First-principles data

Crystal  Symmetry  Case  Method  Calculated band gap E_g [eV]  measured
Cu2NiPbS4  I-4  -  DFT (PBEsol)  0.00  -
ordered Sn0.25Si0.25Ge0.5  Pm  -  r2SCAN meta-GGA  0.00  -
NaMgAs  P4/nmm  -0.75% uniaxial strain along [001]  revPBE  0.94  -
ZrPtSi  F-43m  -  LDA (VWN)  1.34  -
CaMgAsI  Pmm2  +1.5% biaxial strain in the (001) plane  GW (G0W0@PBE)  2.04  -
KNbH3  Pm-3m  +2% biaxial strain in the (111) plane  DFT (PBE)  0.00  -
In4BP4As  Imm2  -  SCAN  0.29  -
CdZn4S5  R3m  +1% uniaxial strain along [0001]  DFT-LDA  1.56  CdZn4S5 (alloy, F-43m): band gap = 3.25 eV (film, 190 nm, optical absorption)
ordered BiSc0.5In1.5N3  C2  on the lattice of Y2ScIn3N6  r2SCAN meta-GGA  0.65  -
CdHgTe2  P3m1  -  HSE06 hybrid DFT  0.30  -
Pb2Cd3S4Se  Imm2  +1.5% biaxial strain in the (001) plane  r2SCAN meta-GGA  1.31  -
GaSnB2  R-3m  at 7.5 GPa  DFT (PBEsol)  0.00  -
YNi2Al3  P6/mmm  -  DFT-LDA  0.00  -
KGaBr3  R3c  -  revPBE+D3(BJ)  0.00  -
MoS2  -  free-standing 2D crystal, +0.5% biaxial strain in its plane  DFT-LDA  0.00  -
Cd2BeSSe2  I-4m2  -  PBE0  2.82  -
TaMoSe4  P-6m2  -2.25% biaxial strain in the (0001) plane  vdW-DF-cx  0.00  -
NiB  Pnma  -  AM05  0.00  NiB (Cmcm): band gap = 0 eV (metallic, no gap)
MoOS  F-43m  +1.8% shear strain between [001] and [110]  DFT (PBE)  0.31  -
Al2SbI  P-6m2  on the lattice of Ga2SbI  rev-vdW-DF2  0.00  -
ordered LiTa0.5Nb0.5O3  R-3  -  mBJ  3.67  -
SrGeTeS6  P-31c  -  SCAN  0.52  -
HfZrAlN3  P3m1  -  DFT (PBEsol)  0.00  -
Ba2SrTi3O9  Cmmm  -2.4% uniaxial strain along [100]  r2SCAN meta-GGA  2.14  -